Computed values

Calculations on In2Al3As4Sb (Imm2) with LAK yield a directionally averaged hole effective mass (harmonic mean) of 0.386 m_e. Calculations on LaMnNP (P4/nmm) (biaxially strained by -1.5% in the (001) plane) with DFT (PBEsol) yield a unit-cell edge length a of 3.709 angstrom, a lattice constant c of 8.267 angstrom, a density ρ of 6.972 g/cm³, an average nearest-neighbor distance of 2.052 angstrom, a smallest first-neighbour distance of lanthanum of 2.503 angstrom and a first-shell La bond distance (max.) of 2.633 angstrom. With hybrid DFT (HSE06), we obtain for Al₅Mn₂Re (Amm2) a calculated energy gap of 0.00 eV. Calculations on Co₂NiRuSi₂ (P3m1) with DFT (PBEsol) yield a modulus of rigidity (Hill average) of 64.23 GPa, a polycrystalline Young's modulus (Hill) of 177.5 GPa, a c11 of 376.2 GPa, a c12 of 246.1 GPa, a c13 of 147.2 GPa and a c33 of 424.3 GPa. Calculations on GeMo₃Nb₃Pb (R3) ([0001] axis strained uniaxially by +1%) with DFT (r2SCAN) yield an electronic DOS in a window of about ±0.2 eV centered on the Fermi energy of 0.422 states/eV per atom, a total energy per atom referenced to zero strain of 1.119 meV per atom and a uniaxial stress (+ tensile, − compressive) of 2.098 GPa. Calculations on O₈S₂Sn (C2/m) (under 1 GPa pressure) with DD-RSH-CAM yield a calculated minimum vertical band gap of 7.323 eV. In the lab, Zr2Si (I4/mcm) shows a formation enthalpy of -210 kJ/mol (298 K). Calculations on Zr₂Si (dizirconium silicide) (P4/nmm) with DFT (r2SCAN) yield a formation energy of -0.71 eV atom⁻¹. With DFT (PBEsol), we obtain for Ir₃O₈Ta (R-3) an electronic DOS in a window of about ±0.4 eV centered on the Fermi energy of 0.412 states/eV per atom. Calculations on Ba₃Mg₄Sb₆Zn₂ (P31m) (-2.4% strain along [11-20], no Poisson relaxation) with hybrid DFT (HSE06) yield a calculated energy gap of 0.99 eV. Calculations on Cr₈Ir (I4/mmm) (+3% strain along [001], no Poisson relaxation) with DFT (PBEsol) yield an electronic DOS in a window of about ±0.2 eV centered on the Fermi energy of 1.081 states/eV per atom, a total energy per atom referenced to zero strain of 15.20 meV per atom and a uniaxial stress (+ tensile, − compressive) of 13.53 GPa. With DFT (r2SCAN), we obtain for FeAuSb4 (P2/m) (+1.5% biaxial strain in the (001) plane) a V/N of 23.5 Å³ per atom. When C5H4N2O3S2 (P-1) is measured, a = 5.833, b = 7.459, c = 9.197 Å (293 K, X-ray diffraction, on the paper's own axes). Calculations on C5H4N2O3S2 (P-1) with r2SCAN+D3(BJ) yield a unit-cell edge length a of 5.758 angstrom, a cell length b of 7.339 angstrom, a lattice constant c of 8.975 angstrom, a density ρ of 1.965 g/cm³, an average nearest-neighbor distance of 1.232 angstrom and a smallest first-neighbour distance of sulfur of 1.733 angstrom. With SevenNet-0 (machine-learned potential), we obtain for N₈Sc₇Y (R-3m) a V/N of 11.9 Å³ per atom. With hybrid DFT (HSE06), we obtain for Co5PtPdNi3 (Amm2) a net magnetic moment μ of 1.33 μB per atom. Calculations on ordered K₀.₇₅Na₀.₂₅NbO₃ (Im-3m) with DFT (PBEsol) yield an electron effective mass m* of 0.38 m_e. Calculations on ordered Cd₀.₂₅Hg₀.₂₅Zn₀.₅Te (Pm) (ε_biax = +2.4% in the (001) plane, all other strains zero) with GLLB-SC yield an electron effective mass m* of 0.05 m_e.